GGA-PBEsol gives MnP-type PdSi (under 1.5 GPa) a V/N of 14.4 Å³ per atom. Experiment gives PdSi (Pnma) at ambient pressure a volume of 14.65 Å³/atom (diffraction).
GGA-PBEsol gives Ni3Te2 (P21/m) (-0.5% biaxial strain in the (001) plane) a lattice parameter a of 5.972 Å, a lattice parameter b of 3.722 Å, a c lattice constant of 7.447 Å, a D_calc of 8.658 g/cm³, an average nearest-neighbor distance ⟨d_NN⟩ of 2.496 Å and a shortest Ni–X distance (X in the first shell) of 2.475 Å. Experiment gives Ni3Te2 (P21/m) a = 7.538, b = 3.793, c = 6.088 Å (database entry of the structure in J. Alloys Compd. 376, on the paper's own axes).
GGA-PBE predicts that a sheet of Bi2Te3 has a VBM depth below vacuum of 5.44 eV.
r²SCAN gives tetragonal Hf2ZrO6 (I4/mmm, tetragonal) an average electron effective mass of 1.05 m_0.
GGA-PBE gives a free-standing 2D crystal of MnLa2Se2Te2 an average nearest-neighbor distance ⟨d_NN⟩ of 2.935 Å, a height difference Δz between the highest and lowest atoms of 10.10 Å, a lattice parameter a of 4.460 Å and an average La-site bond length (3 nearest neighbors) of 2.889 Å.
GGA-PBE predicts that ScH2Cl (P6/mmm) (remark: without LO-TO splitting) has a highest phonon wavenumber at q = 0 (without LO–TO splitting) of 1309 cm-1.
MACE-MPA-0 (machine-learned potential) gives rhombohedral Hf4WC5 (R-3m, rhombohedral) a softest optical mode frequency at q = 0 (negative if unstable) of 73.09 cm-1.
RPBE+D3 predicts that inverse perovskite Ca3SnO (+2.25% [001] uniaxial strain) has a softest optical mode frequency at q = 0 (negative if unstable) of 92.75 cm-1.
GGA-PBE gives tetragonal TiTaCo2 (P4/mmm, tetragonal) an E_form of -0.28 eV per atom.
AM05 predicts that hexagonal ZrN (P63/mmc, hexagonal) has a V/N of 11.8 Å³ per atom. Experiment gives ZrN (Fm-3m) a volume of 11.99 Å³/atom (diffraction).
PET-OMAD-S (machine-learned potential) predicts that Ag2In2Bi (Cm) (remark: doubtful: it relaxed to a cell whose proportions differ from the given one's by over 8%) has a softest optical mode frequency at q = 0 (negative if unstable) of 40.26 cm-1.
GGA-PBE predicts that a sheet of NiO (-1% biaxial strain in its plane) has a N(E) within ~0.2 eV of E_F of 0.711 states/eV per atom, a degree of spin polarisation around E_F of -41.19 %, a highest spin moment of any atom of 0.838 μB, a strain energy of 5.102 meV per atom and an avg. in-plane σ_2D (tension > 0) of -2.144 N/m.
revPBE predicts that Au has a compression modulus of 128 GPa. In experiments on it, the bulk modulus is 173.2 GPa (298 K, isothermal).
GGA-PBE gives rhombohedral TiCrCN (R3m, rhombohedral) (remark: not the ground state) a N(E) within ~0.2 eV of E_F of 0.697 states/eV per atom, an avg. Fermi velocity v_F of 2.567 10⁵ m/s, a degree of spin polarisation around E_F of 43.03 % and a highest spin moment of any atom of 1.718 μB.
GGA-PBEsol gives orthorhombic K2FeO3 (Cmcm, orthorhombic) an E_form of -1.49 eV per atom.
r2SCAN+rVV10 gives Sc2Sb2S3Te3 (C2/m) a calculated energy band gap of 0.40 eV.
PBE+D3 predicts that Cd2SSe (P4/mmm) (at 2 GPa) (remark: doubtful) has a N(E) within ~0.2 eV of E_F of 0.097 states/eV per atom.
GGA-PBE gives a free-standing 2D crystal of VMoSe4 an E_form of -0.67 eV per atom.
revPBE predicts that tetragonal NbRu2Al (P4/mmm, tetragonal) (shear strain of +2.25% between the [110] and [001] directions) (remark: without LO-TO splitting) has a highest phonon wavenumber at q = 0 (without LO–TO splitting) of 365 cm-1.
GGA-PBE predicts that SnGeSi4N8 (Pm) has a static relative permittivity of 9.7.
AM05 predicts that cubic FePt (Pm-3m, cubic) (remark: not the ground state) has a N(E) within ~0.2 eV of E_F of 1.493 states/eV per atom, an avg. Fermi velocity v_F of 3.010 10⁵ m/s, a degree of spin polarisation around E_F of -82.13 % and a highest spin moment of any atom of 2.987 μB. In experiments on FePt (chemically ordered), the ordered moment is 2.8 μB (for Fe, neutron diffraction).
r²SCAN gives HfZrTi2O8 (P2) (+1.5% uniaxial strain along [010]) a lattice parameter a of 4.744 Å, a lattice parameter b of 5.720 Å, a c lattice constant of 5.035 Å, a D_calc of 5.998 g/cm³, an average nearest-neighbor distance ⟨d_NN⟩ of 1.917 Å and a shortest Zr–X distance (X in the first shell) of 2.043 Å.
GGA-PBEsol gives orthorhombic BaTiO2S (Pmm2, orthorhombic) ((010) plane strained biaxially by -2.4%) a d_max from Ba to its first coordination shell of 3.074 Å and an out-of-plane strain normal to (010) of 0.730 %.
GLLB-SC predicts that SiO2 (P6222) (+1.5% uniaxial strain along [1-100]) has an average electron effective mass of 0.56 m_0. In experiments on SiO2 (amorphous), the electron mass is 0.5 m_e (film, tunnelling effective mass, thermally grown thin oxide, Fowler-Nordheim tunnelling).
r²SCAN gives cubic RbSnBr3 (Pm-3m, cubic) (under 2 GPa) a V/N of 35.9 Å³ per atom.
SevenNet-l3i5 (machine-learned potential) gives α-GaAsO4 ((0001) plane strained biaxially by -2%) a V/N of 14.2 Å³ per atom. In the lab, unstrained GaAsO4 (P3121) shows a volume of 13.61 Å³/atom (173 K, diffraction).
PET-MAD-S 1.6 (machine-learned potential) predicts that monoclinic In3Al2GaSb3As3 (Cm, monoclinic) has a compression modulus of 51 GPa.
PBE0@PBE gives rhombohedral Tl2Al2SO3 (R-3m, rhombohedral) a calculated energy band gap of 3.18 eV.
r²SCAN predicts that orthorhombic MgCrPBr (Pmm2, orthorhombic) (shear strain of +4.5% between the [010] and [001] directions) has a N(E) within ~0.2 eV of E_F of 0.380 states/eV per atom, an avg. Fermi velocity v_F of 2.932 10⁵ m/s, a degree of spin polarisation around E_F of 100 % and a highest spin moment of any atom of 3.714 μB.
DFT-LDA predicts that rhombohedral ordered In0.5Ga1.5O3 (R-3, rhombohedral) (R-3 chemical order, 12% hetero-pairs) (remark: doubtful: it includes the strain energy of another functional's geometry) has an E_form of -2.11 eV per atom.
EAM (force field) predicts that rhombohedral TaCu (R-3m, rhombohedral) (remark: without LO-TO splitting) has a highest phonon wavenumber at q = 0 (without LO–TO splitting) of 237 cm-1.
GGA-PBEsol gives monoclinic ZrVSi4 (P2/c, monoclinic) an E_form of -0.56 eV per atom.